First-principles data

Calculations on La2GeTe in R3m with HSE06 yield a calculated smallest direct gap of 0.26 eV, a calculated band gap with SOC of 0.22 eV and a calculated direct band gap with SOC of 0.25 eV.
With HSE06, we obtain for Cl7 Nb3 in Cmce a calculated smallest direct gap of 1.45 eV and a calculated band gap with SOC of 1.44 eV.
Calculations on C3H4F3NO in P21/c with r2SCAN+rVV10 yield a calculated smallest direct gap of 5.52 eV.
Calculations on Ca2 Li1 N3 Si1 in P21/c with HSE06 yield a calculated smallest direct gap of 4.08 eV and a calculated band gap with SOC of 4.01 eV.
Calculations on Ba6 I3 P2 Rh1 in C2/m with HSE06 yield a calculated smallest direct gap of 1.97 eV, a calculated band gap with SOC of 1.92 eV and a calculated direct band gap with SOC of 1.96 eV.
With HSE06, we obtain for Al1 Te8 Ti4 in F-43m a calculated smallest direct gap of 0.56 eV.
Calculations on Cs1 N7 P4 in Pnma with HSE06 yield a calculated smallest direct gap of 5.26 eV and a calculated band gap with SOC of 5.22 eV.
Calculations on As6 Ca5 Si2 in Pbam with HSE06 yield a calculated smallest direct gap of 0.78 eV and a calculated band gap with SOC of 0.72 eV.
Calculations on Ce1 Cs1 Te2 in R-3m with HSE06 yield a calculated smallest direct gap of 2.34 eV.
With HSE06, we obtain for Cs2 I6 Li1 Rh1 in P-3m1 a calculated smallest direct gap of 2.23 eV, a calculated band gap with SOC of 1.86 eV and a calculated direct band gap with SOC of 2.13 eV.
With r2SCAN+rVV10, we obtain for C10H14Cl3NO5 in P21 a calculated smallest direct gap of 3.70 eV.
Calculations on Br4 Cs1 Tl3 in Cmmm with HSE06 yield a calculated smallest direct gap of 3.30 eV, a calculated band gap with SOC of 2.94 eV and a calculated direct band gap with SOC of 2.94 eV.
Calculations on CoWO3F2 in Cmcm with HSE06 yield a calculated smallest direct gap of 3.96 eV and a calculated band gap with SOC of 3.93 eV.
With HSE06, we obtain for Na2 O6 Pu1 Tl3 in C2/m a calculated smallest direct gap of 1.99 eV.
Calculations on Ca2 La2 Mg1 O12 Ti3 in P21/c with r2SCAN yield a calculated smallest direct gap of 2.40 eV.
Calculations on C24H14 in P21/c with HSE06 yield a calculated smallest direct gap of 1.37 eV and a calculated band gap with SOC of 1.29 eV.
Calculations on Sb2OTe2 in C2/m with HSE06 yield a calculated smallest direct gap of 0.50 eV, a calculated band gap with SOC of 0.35 eV and a calculated direct band gap with SOC of 0.44 eV.
With HSE06, we obtain for Na2PbCoO4 in I-4 a calculated smallest direct gap of 1.22 eV and a calculated band gap with SOC of 0.88 eV.
Calculations on Al1 Au1 Cr4 S8 in F-43m with HSE06 yield a calculated smallest direct gap of 2.05 eV and a calculated band gap with SOC of 2.02 eV.
In experiments on InAs (wurtzite, P63mc), the band gap is 0.48 eV (nanostructure, 10 K, polarized photocurrent spectroscopy) and the band gap is 0.44 eV (nanostructure, 300 K, polarized photocurrent spectroscopy). With HSE06, we obtain for wurtzite InAs a calculated smallest direct gap of 0.47 eV, a calculated band gap with SOC of 0.34 eV and a calculated direct band gap with SOC of 0.34 eV.
Calculations on SrY2Si3O10 in P-1 with GW (G0W0 from r2SCAN) yield a calculated smallest direct gap of 8.12 eV, a quasiparticle weight at the valence band maximum of 0.80, a renormalisation factor Z at the conduction-band minimum of 0.86, a calculated band gap with SOC of 8.02 eV and a calculated direct band gap with SOC of 8.12 eV.
With HSE06, we obtain for Bi1 Na1 S1 Se1 in R3m a calculated smallest direct gap of 2.06 eV, a calculated band gap with SOC of 1.26 eV and a calculated direct band gap with SOC of 1.40 eV.
With HSE06, we obtain for Na4LiReO6 in C2/m a calculated smallest direct gap of 3.58 eV, a calculated band gap with SOC of 3.51 eV and a calculated direct band gap with SOC of 3.51 eV.
With HSE06, we obtain for F1 Na1 O4 S1 Yb1 in C2/c a calculated smallest direct gap of 1.90 eV, a calculated band gap with SOC of 1.29 eV and a calculated direct band gap with SOC of 1.29 eV.